Calculated properties

Crystal  Symmetry  System  Theory  Volume [Å³/atom]  lab value
Hf₄TeSe₃  C2, no. 5  -1.6% (010) biaxial strain  SCAN+rVV10  19.6  -
Pt₅NiAs  P4/mmm, no. 123  -  SOGGA11  15.5  -
Rh₃PtCu₄  P2/m, no. 10  -  PBEsol  12.8  -
CdS  P4₂/mnm, no. 136  -  r²SCAN  26.7  CdS (F-43m): volume 24.81 Å³/atom (diffraction)